{"compound": "CdO", "space_group": "P63/mmc", "method": "PET-OMAD-S (machine-learned potential)", "remark": "without LO-TO splitting", "highest optical phonon frequency at Γ [cm⁻¹]": 370, "experiment": "CdO (rocksalt, Fm-3m): highest zone-centre phonon = 262 cm⁻¹ (infrared measurements)"}
{"compound": "MgGeAs2", "space_group": "I-42d", "system": "4.5 GPa", "method": "r2SCAN", "theoretical direct band gap [eV]": 1.441}